Computed values

[LDA] rock-salt strontium monoselenide in Fm-3m: electronic part of the relative permittivity (εel) = 5.53; vs experiment: electronic permittivity = 4.33 (rock salt (B1))
[PBE+D3] trirutile magnesium ditantalate: electronic part of the relative permittivity (εel) = 5.07
[revPBE] Ca2ZnSi2O7 in P-421m: electronic part of the relative permittivity (εel) = 3.00
[B3LYP] calcite-type magnesium carbonate: electronic part of the relative permittivity (εel) = 2.59
[revPBE+D3] orthorhombic gadolinium scandium oxide: electronic part of the relative permittivity (εel) = 4.96
[PBEsol] NaCl-type lithium bromide: electronic part of the relative permittivity (εel) = 3.56; vs experiment: electronic permittivity = 3.2 (from n squared)
[PBEsol] orthorhombic tin(II) selenide in Pnma: electronic part of the relative permittivity (εel) = 24.5; vs experiment: electronic permittivity = 18 (single crystal, along b, 295 K, far-infrared reflectance)
[revPBE+D3] LiI (lithium iodide) in Fm-3m: electronic part of the relative permittivity (εel) = 4.37; vs experiment: electronic permittivity = 3.8 (tabulated)
[HSE06+D3] 1:2 ordered perovskite barium magnesium niobium oxide: electronic part of the relative permittivity (εel) = 4.28
[RPBE] ZrSiO4 in I41/amd: electronic part of the relative permittivity (εel) = 4.17; vs experiment: electronic permittivity = 3.84 (zircon, above 10^12 Hz)
[revPBE+D3] beryllonite (sodium beryllium phosphate): electronic part of the relative permittivity (εel) = 2.53
[HSE06] 2H-tin(IV) sulfide, using the r2SCAN-rVV10 relaxed structure (remark: on the structure from r²SCAN+rVV10): electronic part of the relative permittivity (εel) = 6.45; vs experiment: electronic permittivity = 7.6 (in the basal plane, infrared reflectivity)
[HSEsol] Ba5Nb4O15 in P-3m1: electronic part of the relative permittivity (εel) = 4.45
[PBE+U] mullite-type BiMn2O5: electronic part of the relative permittivity (εel) = 8.85
[RPBE] orthorhombic germanium monoselenide (remark: it relaxed far from the starting structure): electronic part of the relative permittivity (εel) = 6.26
[r²SCAN+D3] double perovskite Ba2MgWO6 in Fm-3m: electronic part of the relative permittivity (εel) = 4.24
[PBE+D3] perovskite potassium trifluorozincate in Pm-3m: electronic part of the relative permittivity (εel) = 2.38; vs experiment: electronic permittivity = 2.17 (single crystal, infrared reflectivity at room temperature)
[revPBE+D3] YInO3 in P63cm: electronic part of the relative permittivity (εel) = 4.40
[r²SCAN+D3] double perovskite Ca2AlNbO6: electronic part of the relative permittivity (εel) = 4.24
[LDA] c-boron nitride: electronic part of the relative permittivity (εel) = 4.57; vs experiment: electronic permittivity = 4.46 (zincblende, 300 K)
[HSE06] PbCuAsS3 in Pmn21: electronic part of the relative permittivity (εel) = 7.30
[RPBE] Ca4GdO(BO3)3 (gadolinium calcium oxoborate) in Cm: electronic part of the relative permittivity (εel) = 3.17
[r²SCAN0] rhombohedral tetraboron carbide: electronic part of the relative permittivity (εel) = 7.04
[PBE+D3] alpha-BiBO: electronic part of the relative permittivity (εel) = 3.52; vs experiment: electronic permittivity = 2.9 (monoclinic, single crystal, along b, 300 K, polarized IR reflectivity)
[PBE0] Sr2CuO2Br2 in I4/mmm: electronic part of the relative permittivity (εel) = 3.60
[LDA] BiMg2VO6 in Pnma: electronic part of the relative permittivity (εel) = 4.17
[HSE06] Ag6Mo10O33 in P-1 (remark: it relaxed far from the starting structure): electronic part of the relative permittivity (εel) = 3.91
[revPBE+D3] rock-salt SrO in Fm-3m: electronic part of the relative permittivity (εel) = 3.76; vs experiment: electronic permittivity = 3.31 (square of refractive index)
[HSE06] siderite (ferrous carbonate) in R-3c, structure from r2SCAN relaxation (remark: on the structure from r²SCAN): electronic part of the relative permittivity (εel) = 3.22
[LDA] trinickel diborate kotoite: electronic part of the relative permittivity (εel) = 10.0
[r²SCAN] zincospiroffite (Zn2Te3O8), using the r2SCAN-rVV10 relaxed structure: electronic part of the relative permittivity (εel) = 4.15
[HSE06] rock-salt muriate of potash, using the r2SCAN-rVV10 relaxed structure (remark: on the structure from r²SCAN+rVV10): electronic part of the relative permittivity (εel) = 2.25; vs experiment: electronic permittivity = 2.13 (rock-salt, square of optical refractive index)